First-principles data

Task: estimate the DFT (PBEsol) result for WTa2C3 in C2/m (+0.5% isotropic strain within the (001) plane).
Answer: distance from C to its farthest first-shell neighbor 2.235 Å and out-of-plane strain ε⊥ for the (001) orientation -0.375 %

Task: estimate the rev-vdW-DF2 result for hexagonal molybdenum ditelluride (under uniaxial strain of +0.5% in the [11-20] direction).
Answer: volume per atom 26 Å3/atom
Experiment gives unstrained MoTe2 (P63/mmc) a volume of 24.96 Å³/atom (diffraction).

Q: What does PET-MAD-S 1.6 (machine-learned potential) give for ZnHgCdS3 in P3m1 (-2% isotropic strain within the (0001) plane) (remark: without LO-TO splitting)?
A: The maximum zone-center phonon frequency (no LO-TO splitting) is 332 cm^-1.

Task: estimate the DFT (PBE) result for CaCuS2 in P4/mmm (remark: doubtful).
Answer: (ρλ)_c 406.1 10⁻¹⁶ Ω m²

Task: estimate the DFT (PBE) result for CuRh in P63/mmc (lattice fixed to that of CoCu).
Answer: Fermi-surface average of vF 3.212 10⁵ m/s, largest local spin magnetic moment μ_spin 0.000 μ_B, direction-averaged ωp 7.110 eV, free-carrier plasma energy in the ab plane 8.187 eV, Drude plasma energy ħω_p along the c axis 4.196 eV and bulk resistivity × MFP, directional mean 5.134 10⁻¹⁶ Ω m²

Task: estimate the PBE+D3(BJ) result for gallium(II) sulfide in R-3m.
Answer: CBM effective mass 0.19 mₑ

Task: estimate the DFT (r2SCAN) result for FeNi in Pm-3m (remark: doubtful: it includes the strain energy of another functional's geometry).
Answer: energy per atom referenced to the P4/mmm structure 114.3 meV per atom

Q: What does DFT (LDA) give for PdRb2Te2 in Immm (-1.5% isotropic strain within the (001) plane)?
A: The distance from Pd to its farthest first-shell neighbor is 2.598 Å and the out-of-plane strain ε⊥ for the (001) orientation is 1.046 %.